Compound  Symmetry  Case  Method  Remark  Result  expt.
Lu<sub>2</sub>Ge<sub>2</sub>O<sub>7</sub>  C2/m  -  DFT-r2SCAN  -  volume 13.6 Å³/atom  Lu2Ge2O7 (P41212): volume = 12.57 Å³/atom (diffraction)
LaCuOSe  P4/nmm  -  DFT-r2SCAN  -  rms displacement along one axis at 298 K (La) 0.078 Å; rms displacement along one axis at 298 K (Cu) 0.156 Å; rms displacement along one axis at 298 K (O) 0.086 Å; rms displacement along one axis at 298 K (Se) 0.102 Å  -
C<sub>11</sub>H<sub>8</sub>Cl<sub>2</sub>N<sub>2</sub>OZn  C2/c  n-type carriers  HSE06 with spin–orbit coupling  The electrons are so heavy that they may hop rather than move in bands, which the calculation assumes  Seebeck coefficient at 900 K (doping 1e+18 per cm³) -743 μV/K; Seebeck coefficient at 900 K (doping 1e+19 per cm³) -545 μV/K; Seebeck coefficient at 900 K (doping 1e+20 per cm³) -346 μV/K; Seebeck coefficient at 900 K (doping 1e+21 per cm³) -142 μV/K  -
Bi<sub>12</sub>SiO<sub>20</sub>  I23  T/K = 300  DFT-r2SCAN  -  median free path (heat carriers) 2.6 nm; median speed (heat carriers) 1.3 km/s; median lifetime (heat carriers) 2.5 ps  -
BaCuO<sub>2</sub>  Cmcm  -  PBEsol+U  -  static dielectric constant 16.4  -
CdZnTeSe  Cc  -  r²SCAN and r²SCAN+rVV10  -  static dielectric constant 10.3  -
BiZnInS4  Imma  at 300 K  DFT-r2SCAN  -  lattice thermal conductivity 2.6 W/(m K); isotopically pure lattice thermal conductivity 2.6 W/(m K); lattice thermal conductivity in 100 nm grains 1.5 W/(m K); lattice thermal diffusivity 1.6 mm²/s; isochoric heat capacity 1.66 MJ/(m³ K); heat capacity weighted anharmonic linewidth percent of frequency 4.2  -
orthorhombic Bi<sub>2</sub>SiO<sub>5</sub>  Cmc2<sub>1</sub>  -  DFT-r2SCAN  signs depend on the cell's orientation  ions' part of the Pockels coefficient (r23) 8.08 pm/V; ions' part of the Pockels coefficient (r33) 7.38 pm/V; ions' part of the Pockels coefficient (r42) 6.42 pm/V; ions' part of the Pockels coefficient (r13) 2.09 pm/V; ions' part of the Pockels coefficient (r51) 0.33 pm/V  -
Sr2ScGaSe5  Cmc21  -  r²SCAN+rVV10 and r²SCAN  -  elastic constant (C44) 22.4 GPa; elastic constant (C55) 39.2 GPa; elastic constant (C66) 30.0 GPa  -
wurtzite ZnS  P6<sub>3</sub>mc  inner-shell 2p3/2 electrons of Zn atoms  DFT-HSE06  -  binding energy from the valence band top 1017.87 eV  -
Na<sub>5</sub>NpO<sub>6</sub>  C2/m  -  DFT-r2SCAN  -  highest phonon frequency 692 cm-1; mean phonon frequency 290 cm-1; Debye temperature of the mean phonon frequency 557 K; widest phonon gap 0 cm-1; zero point energy 54.0 meV/atom; isochoric specific heat at 298 K 0.557 J/(g K)  -
ZnIn<sub>2</sub>SnO<sub>6</sub>  R3  -  DFT-r2SCAN  -  spontaneous polarisation 91.9 μC/cm²; switching barrier upper bound 144 meV/atom; polar well depth upper bound 66.3 meV/atom; ideal switching field upper bound 72.1 MV/cm; non-polar reference's energy above the crystal 66.3 meV/atom  -
La<sub>2</sub>ScGaO<sub>6</sub>  P2<sub>1</sub>/c  -  DFT-r2SCAN  -  highest polar longitudinal frequency 655 cm-1  -
Sr<sub>5</sub>As<sub>2</sub>OS  P4/mmm  -  r²SCAN+rVV10  -  mean on site force constant (Sr) 83 N/m; mean on site force constant (As) 66 N/m; mean on site force constant (O) 133 N/m; mean on site force constant (S) 63 N/m  -
KLiBeF<sub>4</sub>  P6<sub>3</sub>  -  DFT-r2SCAN  -  static dielectric constant 4.9  -
orthorhombic BaSi<sub>2</sub>  -  T/K = 300  DFT-r2SCAN  -  lattice thermal conductivity 1.4 W/(m K); isotopically pure lattice thermal conductivity 1.4 W/(m K); lattice thermal conductivity in 100 nm grains 0.98 W/(m K); lattice thermal diffusivity 1.1 mm²/s; isochoric heat capacity 1.28 MJ/(m³ K); heat capacity weighted anharmonic linewidth percent of frequency 2.3  thermal conductivity = 1.55 W/(m K) (293 K, approximate)
Sr<sub>2</sub>Cu(HSeO<sub>3</sub>)<sub>2</sub>(SeO<sub>3</sub>)<sub>2</sub>  P-1  -  DFT-r2SCAN  -  rms displacement along one axis at 298 K (Sr) 0.103 Å; rms displacement along one axis at 298 K (Cu) 0.096 Å; rms displacement along one axis at 298 K (H) 0.173 Å; rms displacement along one axis at 298 K (Se) 0.100 Å; rms displacement along one axis at 298 K (O) 0.124 Å  -
NaCaVO<sub>4</sub>  Cmcm  T/K = 300  DFT-r2SCAN  -  lattice thermal conductivity within one 100 nm grain (a) 2.2 W/(m K); lattice thermal conductivity within one 100 nm grain (b) 2.0 W/(m K); lattice thermal conductivity within one 100 nm grain (c) 3.1 W/(m K)  -
HfO<sub>2</sub>  Pbca  n-type carriers  HSE06 with spin–orbit coupling  -  Seebeck coefficient at 600 K (doping 1e+18 per cm³) -643 μV/K; Seebeck coefficient at 600 K (doping 1e+19 per cm³) -445 μV/K; Seebeck coefficient at 600 K (doping 1e+20 per cm³) -254 μV/K; Seebeck coefficient at 600 K (doping 1e+21 per cm³) -102 μV/K  -
W<sub>2</sub>SeS<sub>3</sub>  P-6m2  -  r²SCAN and r²SCAN+rVV10  signs depend on the cell's orientation  Pockels coefficient (r22) -0.08 pm/V  -
CsLaZnTe<sub>3</sub>  Cmcm  T/K = 300  r²SCAN+rVV10  -  lattice thermal conductivity 0.87 W/(m K); isotopically pure lattice thermal conductivity 0.88 W/(m K); lattice thermal conductivity in 100 nm grains 0.74 W/(m K); lattice thermal diffusivity 0.82 mm²/s; isochoric heat capacity 1.06 MJ/(m³ K); heat capacity weighted anharmonic linewidth percent of frequency 3.1  -
PdBr<sub>2</sub>  C2/c  T/K = 300  r²SCAN+rVV10  -  lattice thermal conductivity (a) 0.80 W/(m K); lattice thermal conductivity (b) 0.75 W/(m K); lattice thermal conductivity (c) 4.0 W/(m K)  -
Hg<sub>2</sub>Cd<sub>2</sub>ZnTe<sub>5</sub>  I-4m2  -  HSE06 with spin–orbit coupling  -  undoped Seebeck coefficient (300 K) -766 μV/K; undoped Seebeck coefficient (600 K) -396 μV/K; undoped Seebeck coefficient (900 K) -268 μV/K  -
AgAlTe2  I-42d  -  DFT-r2SCAN  -  rms displacement along one axis (Al, 0 K) 5.5 pm; rms displacement along one axis (Al, 300 K) 11.7 pm; rms displacement along one axis (Ag, 0 K) 5.3 pm; rms displacement along one axis (Ag, 300 K) 17.2 pm; rms displacement along one axis (Te, 0 K) 4.2 pm; rms displacement along one axis (Te, 300 K) 12.2 pm  -